Calculated properties

In experiments on IrO2 (P42/mnm), the volume is 10.68 Å³/atom (diffraction).
Q: What does SCAN+rVV10 give for tetragonal iridium dioxide (P4$_2$/mnm)?
A: The volume per atom is 10.6 A^3/atom.

Q: What does DFT-LDA give for orthorhombic ordered Sr$_{0.5}$Ca$_{0.5}$I$_2$ (Cmmm)?
A: The volume per atom is 42.2 A^3/atom.

Q: What does LAK give for orthorhombic PbSn$_3$Se$_2$S$_2$ (Cmmm)?
A: The volume per atom is 28.4 A^3/atom.

Experimentally, Sr (Fm-3m) has a volume of 56.32 Å³/atom (diffraction).
Task: estimate the DFT (PBEsol) result for Sr (Fm-3m).
Answer: volume per atom 51.9 A^3/atom